Calculated properties

At the PBEsol level, intermetallic CuAg2Sn (Fm-3m) shows a volume of 17.0 Å^3/atom. According to r2SCAN, lithium barium arsenide (LiBaAs) (P-6m2) (under an applied pressure of 0.5 GPa) has a volume of 26.8 Å^3/atom. According to PBEsol, NbWMo2 (Fm-3m) has a volume of 15.9 Å^3/atom. According to BLYP, zirconium titanium nitride (ZrTiN) (Pmn21) has a volume of 14.9 Å^3/atom. According to LDA, AlBP2 (P-4m2) has a volume of 15.4 Å^3/atom. According to r2SCAN, aluminum nitride (AlN) (+2% isotropic strain within the (0001) plane) has a volume of 10.7 Å^3/atom. When unstrained AlN (P63mc) is measured, the volume is 10.43 Å³/atom (diffraction). According to optB88-vdW, intermetallic AgCuAl (P3m1) has a volume of 15.2 Å^3/atom. At the rev-vdW-DF2 level, TaNi2 (I4/mmm) (+2% uniaxial strain along [110]) shows a volume of 13.2 Å^3/atom. Experimentally, unstrained TaNi2 (I4/mmm) has a volume of 13.11 Å³/atom (diffraction). At the PBEsol level, intermetallic NbMo3 (Cmmm) shows a volume of 15.8 Å^3/atom. At the WC level, ceria (CeO2) (Fm-3m) (+0.75% isotropic strain within the (001) plane) shows a volume of 13.3 Å^3/atom. Experimentally, unstrained CeO2 (Fm-3m) has a volume of 13.19 Å³/atom (295 K, diffraction). At the PET-OMat-S (machine-learned potential) level, L12 MgAg3 (Pm-3m) (-0.8% biaxial strain in the (001) plane) shows a volume of 17.9 Å^3/atom. Experiment gives unstrained MgAg3 (Pm-3m) a volume of 17.34 Å³/atom (diffraction). According to PET-MAD-S 1.6 (machine-learned potential), zirconium ruthenium carbide (Zr2RuC) (P63/mmc) has a volume of 15.7 Å^3/atom. At the PBEsol level, B2 RhIn shows a volume of 16.2 Å^3/atom. Experimentally, RhIn (Pm-3m) has a volume of 16.32 Å³/atom (diffraction). According to PET-MAD-S 1.6 (machine-learned potential), rock-salt LiCl (Fm-3m) (-3% biaxial strain in the (110) plane) has a volume of 16.1 Å^3/atom. Measurements on unstrained LiCl (Fm-3m) find a volume of 17.00 Å³/atom (diffraction). According to MACE-MPA-0 (machine-learned potential), Mg2Ge (I4/mcm) has a volume of 20.7 Å^3/atom. At the PET-OMat-S (machine-learned potential) level, rock-salt ZrN (Fm-3m) shows a volume of 12.1 Å^3/atom. As measured, it has a volume of 11.99 Å³/atom (diffraction). At the PET-MAD-S 1.6 (machine-learned potential) level, cubic antiperovskite MgCNi3 (+1% isotropic strain within the (001) plane) shows a volume of 11.0 Å^3/atom. At the r2SCAN level, Li (Im-3m) (body-centred cubic before optimization) shows a volume of 21.0 Å^3/atom. Measurements on it find a volume of 21.63 Å³/atom (293 K, diffraction). At the r2SCAN level, LaNi2B2C (I4/mmm) shows a volume of 11.6 Å^3/atom. According to PET-OMat-S+D3(BJ) (machine-learned potential), LiBGeSe4 (I-4) has a volume of 21.9 Å^3/atom. According to PBEsol, cadmium telluride (CdTe) has a volume of 34.2 Å^3/atom. When it is measured, the volume is 34.01 Å³/atom (diffraction). According to PBE, molybdenum phosphide (MoP) (P-6m2) (+4.5% isotropic strain within the (10-10) plane) has a volume of 15.3 Å^3/atom. Measurements on unstrained MoP (P-6m2) find a volume of 14.35 Å³/atom (diffraction). At the AM05 level, zinc-blende ZnS (F-43m) shows a volume of 19.8 Å^3/atom. As measured, it has a volume of 20.51 Å³/atom (diffraction). According to PBEsol, KO3Br (R3m) (+3.6% isotropic strain within the (0001) plane) has a volume of 17.2 Å^3/atom. Experiment gives unstrained KO3Br (R3m) a volume of 16.95 Å³/atom (diffraction). According to LDA, zinc-blende AlP (F-43m) has a volume of 20.0 Å^3/atom. According to PBEsol, zinc-blende LiI (F-43m) has a volume of 31.7 Å^3/atom. Measurements on LiI (Fm-3m) find a volume of 27.00 Å³/atom (diffraction). At the rSCAN level, anti-La2O3-type Mg3Sb2 shows a volume of 26.2 Å^3/atom. In experiments on it, the volume is 26.18 Å³/atom (diffraction). According to PBEsol, cubic Nb3Sn has a volume of 18.1 Å^3/atom. As measured, it has a volume of 18.49 Å³/atom (diffraction). At the PBEsol level, intermetallic Mo3Ru2Al (P4/mmm) shows a volume of 14.5 Å^3/atom. According to r2SCAN, B19 Mg0.5Cd0.5 has a volume of 20.8 Å^3/atom. Experimentally, it has a volume of 21.31 Å³/atom (diffraction). At the r2SCAN level, intermetallic RuMo (P-3m1) shows a volume of 14.7 Å^3/atom. According to GFN1-xTB (tight binding), CuBr (P63mc) has a volume of 24.5 Å^3/atom. In experiments on CuBr (P63mc), the volume is 23.77 Å³/atom (diffraction).